DFT results

trigonal MoReS4 (molybdenum rhenium sulfide) (P-3m1, No. 164) was studied in SCAN (remark: doubtful: it includes the strain energy of another functional's geometry), where its ΔE_f equals -0.59 eV per atom.
Within SevenNet-0 (machine-learned potential), tetragonal Cs2CuBiF6 (cesium copper bismuth fluoride) (P4/mmm, No. 123) is found to have a ΔE_f of -2.23 eV per atom.
Within GGA-PBEsol, trigonal Ni-Ag-Cu-In compound Ni3AgCuIn (P3m1, No. 156) is found to have a ΔE_f of 0.04 eV per atom.
Within MS2, cubic manganese arsenide (F-43m, No. 216) (remark: doubtful: it includes the strain energy of another functional's geometry) is found to have a ΔE_f of 0.12 eV per atom. Experiment gives MnAs (P63/mmc) a formation enthalpy of -56.91 kJ/mol (powder).